Simulation summary

When Ge (Fd-3m) is measured, the volume is 22.63 Å³/atom (298 K, diffraction). We ran Tersoff (force field) on Ge (Ia$\bar{3}$) and found that its volume is 21 Å³/atom. When unstrained BaFBr (P4/nmm) is measured, the volume is 25.20 Å³/atom (diffraction). We ran PBE on matlockite-type BaFBr (P4/nmm) (+2.4% uniaxial strain along [110]) and found that its volume is 26 Å³/atom. When PdPtSi$_{2}$ (Pmc2$_{1}$) is calculated with PBE, the volume is 15 Å³/atom. Measurements on Mg0.5Zn0.5O (alloy) find a band gap of 4.5 eV (film). We ran PBEsol on MgO$_{2}$Zn (P3m1) (uniaxially strained by -1% along [0001]) and found that its calculated band gap is 1.5 eV. We ran SevenNet-l3i5+D3(BJ) (machine-learned potential) on Ga$_{3}$InSe$_{4}$ (P3m1) and found that its bulk modulus is 31 GPa. When AlInP$_{2}$ (P$\bar{4}$m2) is calculated with GFN1-xTB (tight binding), the volume is 24 Å³/atom. When As$_{2}$In$_{4}$NSb (Pm) is calculated with LAK (remark: doubtful: it includes the strain energy of another functional's geometry), the energy of formation is -0.2 eV/atom. We ran rev-vdW-DF2 on Ge$_{2}$Sc$_{2}$Te$_{5}$ (P$\bar{3}$m1) (ε$_{biax}$ = -2.25% in the (0001) plane, all other strains zero) and found that its mean distance to the nearest neighbour is 2.885 Å, its shortest distance from Sc to its first shell of neighbours is 2.821 Å and its longest distance from Sc to its first shell of neighbours is 3.028 Å. We ran MACE-MPA-0 (machine-learned potential) on B$_{2}$LaScTe$_{6}$ (R$\bar{3}$) (remark: doubtful: it relaxed to a cell whose proportions differ from the given one's by over 8%) and found that its shear modulus (Hill average) is 11.14 GPa, its Young's modulus (Hill average) is 29.00 GPa, its elastic constant C11 is 55.76 GPa, its elastic constant C12 is 24.61 GPa, its elastic constant C13 is 18.39 GPa and its elastic constant C33 is 20.57 GPa. Experimentally, Mo (Im-3m) has a density of 10.3 g/cm³ (fibre) and a = 3.14 Å. When Mo is calculated with PBE, the density is 10.05 g/cm³, the mean distance to the nearest neighbour is 2.741 Å, the lattice constant a is 3.165 Å and the mean distance from the Mo site to its 8 nearest neighbours is 2.741 Å. When Ge3Si5 (Amm2) (+3% biaxial strain in the (001) plane) is calculated with r2SCAN, the lowest optical phonon at the zone centre (negative if imaginary) is 89.51 cm⁻¹. We ran LDA on B$_{3}$Pt$_{4}$ (C2/c) and found that its energy of formation is -0.1 eV/atom. When Si0.5Ge0.5 (alloy, amorphous) is measured, the optical gap is 1.45 eV (film, hydrogenated a-Si,Ge:H, about 50 at.% Ge, glow discharge, Tauc plot). We ran GFN1-xTB (tight binding) on SiGe (Imm2) (+1.6% uniaxial strain along [100], other dimensions held) and found that its calculated band gap is 0.2 eV. When AlInP$_{6}$Sc$_{2}$Y$_{2}$ (P2/m) is calculated with PBEsol, the volume is 20 Å³/atom. When HfSi$_{4}$TaTi$_{2}$ (Pmmm) is calculated with PBEsol, the density of states within about 0.2 eV of the Fermi level is 0.571 states/eV per atom. When 1T-S$_{2}$Sn (ε$_{biax}$ = +1.6% in the (0001) plane, all other strains zero) is calculated with PBE+D3(BJ), the mean distance to the nearest neighbour is 2.601 Å, the shortest distance from Sn to its first shell of neighbours is 2.601 Å and the longest distance from Sn to its first shell of neighbours is 2.601 Å. We ran PBEsol on rutile F$_{2}$Zn (uniaxially strained by +1.5% along [001]) (remark: doubtful) and found that its hole mass (harmonic mean over directions) is 3.569 m_e. We ran PBE on AsGaInN (I2$_{1}$2$_{1}$2$_{1}$) and found that its elastic Debye temperature is 321.3 K. We ran PBEsol on a nanosheet of CdI$_{2}$ (biaxial strain ε$_{∥}$ = +1.5%) and found that its ionization energy is 6.4 eV. We ran PBEsol on AgAsPb (P4$_{2}$/mmc) (at p = 6 GPa) (remark: without LO-TO splitting) and found that its top optical phonon is 307 cm-1. We ran LDA on SbSe$_{4}$V (P$\bar{6}$m2) (+1% biaxial strain parallel to (0001)) and found that its density of states within about 0.2 eV of the Fermi level is 0.493 states/eV per atom, its spin polarisation near the Fermi level is -27.00 % and its largest spin moment on one atom is 1.137 μB. When Co$_{4}$NiRh (P3m1) (at p = 2 GPa) is calculated with PBEsol, the lattice constant a is 2.510 Å, the lattice constant c is 12.09 Å, the density is 10.01 g/cm³, the mean distance to the nearest neighbour is 2.442 Å, the shortest distance from Rh to its first shell of neighbours is 2.510 Å and the longest distance from Rh to its first shell of neighbours is 2.586 Å. We ran PBE on CoCu$_{3}$ (Cmmm) and found that its density of states within about 0.2 eV of the Fermi level is 0.681 states/eV per atom, its mean Fermi velocity is 3.441 10⁵ m/s, its spin polarisation near the Fermi level is -48.66 % and its largest spin moment on one atom is 1.332 μB. When GaO$_{3}$Sc (R3c) (+2% biaxial strain parallel to (0001)) is calculated with PET-MAD-S 1.6+D3(BJ) (machine-learned potential), the volume is 11 Å³/atom.